Calculated properties

In the lab, NbSe2 (P63/mmc) shows a work function of 5.9 eV.
Q: What does DFT-LDA give for a sheet of 4H-niobium(IV) selenide (2 layers)?
A: The work function is 5.84 eV.

Q: What does DFT-LDA give for neutral tin on the lead site in Pb2TiSnO6 (space group No. 38) (30-atom cell, from the pure elements)?
A: The defect formation energy is 0.13 eV.